Calculated properties

With hybrid DFT (HSE06), we obtain for As2Se3 in Pnma a computed energy gap of 1.26 eV. Experimentally, As2Se3 (amorphous) has an optical gap of 1.75 eV (approximate).
With hybrid DFT (HSE06), we obtain for Mo2CuAl in I4/mmm a computed energy gap of 0.00 eV.
Calculations on GaIn4P2As3 in I-4m2 with B3LYP yield a computed energy gap of 0.64 eV.
With DFT-PBEsol, we obtain for SrAg2Se2 in P-3m1 a computed energy gap of 0.42 eV.
With vdW-DF-cx, we obtain for Ta2Si in P4/nmm a computed energy gap of 0.00 eV. In the lab, Ta2Si (I4/mcm) shows a band gap of 0 eV (metallic, no gap).
Calculations on AgCuHgGeS4 in I-4 with MN12-L yield a computed energy gap of 0.18 eV.
Calculations on SnPbSi2S6 in P312 with hybrid DFT (HSE06) yield a computed energy gap of 1.13 eV.
With DD-RSH-CAM, we obtain for La3AsO6 in R-3 a computed energy gap of 4.44 eV.
With HISS+SOC, we obtain for Ga3BP4 in Pmm2 a computed energy gap of 1.88 eV.
Calculations on SrMgO2 in P3121 with hybrid DFT (HSE06) yield a computed energy gap of 4.81 eV.
Calculations on Mg2CdHgTe4 in Pm with rVV10 yield a computed energy gap of 0.64 eV.
With ωB97X, we obtain for BSeF in R3m a computed energy gap of 8.79 eV.
Calculations on Rb2ZrClI3Br2 in Cm with r2SCAN+rVV10+SOC yield a computed energy gap of 2.05 eV.
Calculations on LaTeF in R-3m with AM05 yield a computed energy gap of 0.95 eV.
With mBJ, we obtain for gamma-Si3N4 in Fd-3m (+2% (111) biaxial strain) a computed energy gap of 4.31 eV. Experimentally, unstrained Si3N4 (Fd-3m) has a band gap of 5.05 eV.
Calculations on SrClI in Pnma with GW (G0W0@r2SCAN) yield a computed energy gap of 5.82 eV.
Calculations on MoRuNi2 in I4/mmm with HISS yield a computed energy gap of 0.00 eV.
With hybrid DFT (HSE06), we obtain for Ag2Cu2TiTe4 in I-42m a computed energy gap of 1.64 eV.
Calculations on Ag3Pd in I4/mmm with DFT (r2SCAN) yield a computed energy gap of 0.00 eV.
With HISS, we obtain for SrAuGa2Sn in Imm2 a computed energy gap of 0.00 eV.
Calculations on LiRh2In in Fm-3m with PBEsol+DMFT yield a computed energy gap of 0.00 eV.
With DFT (LDA), we obtain for RbNa2H3 in Immm (in the unit cell of CsNa2H3) a computed energy gap of 2.62 eV.
Calculations on Sc2MgO4 in R3m with hybrid DFT (HSE06) yield a computed energy gap of 4.60 eV.
With revPBE0, we obtain for Co3IrSb4TeSe3 in R3 a computed energy gap of 2.04 eV.
Calculations on VIrMn in P63/mmc with hybrid DFT (HSE06) yield a computed energy gap of 0.00 eV.
With mBJ, we obtain for AlB2N2P in I-4m2 (at 10 GPa) a computed energy gap of 2.03 eV.
Calculations on CaZn3Se4 in P-43m with DD-r2SCANH yield a computed energy gap of 2.75 eV.
Calculations on Sr2Mg3O5 in Immm (ε_[001] = +1.6%, uniaxial) with hybrid DFT (HSE06) yield a computed energy gap of 3.30 eV.
With HISS, we obtain for CsCl-type FeSi (+2% (001) biaxial strain) a computed energy gap of 0.00 eV. Experimentally, unstrained FeSi (P213) has a band gap of 0.06 eV (electrical transport).
Calculations on In4As3Bi in P-43m with mBEEF yield a computed energy gap of 0.00 eV.
Calculations on PtPN in P213 with DFT-PBEsol yield a computed energy gap of 1.39 eV.
Calculations on CuPt-ordered InAlP2 in R3m with GW (G0W0@PBEsol) yield a computed energy gap of 1.97 eV. When Al0.5In0.5P (alloy, F-43m) is measured, the smallest direct gap is 2.61 eV (film, 6e+17 carriers per cm³, p-type cladding layer in laser structure, photoreflectance).